rhombohedral magnesium metagermanate [R32] ((11-20) plane strained biaxially by -0.8%) was studied in DFT-PBE, where its calculated minimum direct band gap equals 2.899 eV. Measurements on unstrained MgGeO3 (Pbca) find an optical gap of 5.68 eV (polycrystal, 295 K, diffuse reflectance).
rhombohedral Bi2RuFeO6 [R3] was studied in DFT-PBEsol, where its atomic volume equals 12.1 Å3/atom.
monoclinic ordered Cd0.25Zn0.75O [C2/m] was studied in SevenNet-l3i5 (machine-learned potential) (remark: without LO-TO splitting), where its highest phonon wavenumber at q = 0 (without LO–TO splitting) equals 474 cm-1.
Within HSE06@PBE, a free-standing 2D crystal of tin diselenide (uniaxial ΔL/L_0 = +1.2% along the in-plane direction orthogonal to a shortest lattice vector) is found to have a calculated minimum direct band gap of 1.738 eV.
YInGa2O6 [R3] was studied in MACE-MPA-0 (machine-learned potential), where its B_0 equals 138 GPa.
Within DFT-PBEsol, a free-standing 2D crystal of tungsten dioxide is found to have a lattice constant a of 2.808 Å, a mean nearest-neighbor separation of 2.033 Å and an out-of-plane distance between the outermost atoms of 2.455 Å.
Within DFT (LDA), zincblende indium arsenide (uniaxial [111] strain of +0.75%) is found to have a lattice constant a of 6.035 Å, a D_calc of 5.734 g cm⁻³, a mean nearest-neighbor separation of 2.612 Å, a minimum first-shell distance around In of 2.612 Å, a longest In bond length in the first coordination shell of 2.618 Å and an average transverse strain of -0.186 %. Measurements on unstrained InAs (F-43m) find a density of 5.66 g/cm³ (300 K). Measurements on unstrained InAs (zincblende, F-43m) find a = 6.058 Å (ambient conditions).
orthorhombic Ge2SiC [Pmm2] (at 3 GPa) was studied in DFT-PBE, where its DOS near E_F (about ±0.2 eV) equals 0.145 states/eV per atom.
Within DFT-PBEsol, tetragonal Ti2CO2 [I-4m2] (+3% strain along the [100] axis, no transverse cell relaxation) is found to have a mean nearest-neighbor separation of 1.881 Å, a minimum first-shell distance around C of 2.038 Å and a longest C bond length in the first coordination shell of 2.047 Å.
Na2Cd3Te4 [P-43m] (at 1 GPa) was studied in PBE+D3(BJ), where its calculated minimum direct band gap equals 1.177 eV.
tetragonal ordered Cd0.5Zn0.5Se [P-4m2] was studied in DFT-PBE, where its total energy with respect to the R3m structure equals -11.20 meV atom⁻¹.
rhombohedral IGZO [R3m] (uniaxial [11-20] strain of +2%) was studied in MACE-MPA-0 (machine-learned potential), where its atomic volume equals 12.3 Å3/atom.
Within DFT-r2SCAN, CuAu-ordered InGaP2 [P-4m2] is found to have an average electron effective mass of 0.11 m_0. Experimentally, InGaP2 (alloy, F-43m) has an electron mass of 0.092 m_e (film, optically detected cyclotron resonance).
rhombohedral magnesium germanium nitride [R-3m] was studied in DFT-PBE (remark: without LO-TO splitting), where its highest phonon wavenumber at q = 0 (without LO–TO splitting) equals 641 cm-1.
Within DFT-PBEsol, rhombohedral ordered Sc0.5In0.5N [R-3m] is found to have a Hill-averaged shear modulus G_H of 109.9 GPa, an isotropic Young's modulus in the Voigt–Reuss–Hill (VRH) scheme of 277.0 GPa, a C11 of 379.8 GPa, a C12 of 111.0 GPa and a C13 of 99.41 GPa.
trigonal TaAlN2 [P-3m1] was studied in SevenNet-l3i5 (machine-learned potential), where its E_f equals -1.01 eV atom⁻¹.
orthorhombic Au4In7Bi [Amm2] ((100)-plane biaxial strain: +2.4%, cell clamped out of plane) was studied in DFT-PBE, where its mean nearest-neighbor separation equals 2.926 Å, its minimum first-shell distance around In equals 2.897 Å and its longest In bond length in the first coordination shell equals 3.458 Å.
tetragonal Tl2Te5 [I4/m] was studied in DFT (LDA), where its atomic volume equals 33.3 Å3/atom.
Sn3TeSSe4 [Cm] was studied in DFT-HSE06, where its calculated minimum direct band gap equals 1.289 eV.
Within DFT-PBE, a free-standing 2D crystal of ZrAsBr (biaxial strain ε_∥ = +1%) is found to have a mean nearest-neighbor separation of 2.716 Å, an out-of-plane distance between the outermost atoms of 3.223 Å, a minimum first-shell distance around Zr of 2.618 Å and a longest Zr bond length in the first coordination shell of 2.911 Å.
LaCeCu2Sn2 [P-3m1] (+3% biaxial strain in the (11-20) plane) was studied in DFT-PBE, where its atomic volume equals 25.4 Å3/atom.
rhombohedral ordered ScIn0.5Ga0.5O3 [R3] ((0001) plane strained biaxially by -2.25%) was studied in GLLB-SC (remark: doubtful), where its orientationally averaged effective hole mass (harmonic average) equals 4.102 m_0.
HfTiO4 [Pmmm] (+2.25% shear strain between [001] and [100]) was studied in PET-OMat-S (machine-learned potential), where its total energy per atom referenced to zero strain equals 1.898 meV atom⁻¹ and its τ_shear equals 2.289 GPa.
vacancy-ordered double perovskite Rb2WCl6 [Fm-3m] was studied in optB86b-vdW, where its calculated energy band gap equals 0.00 eV.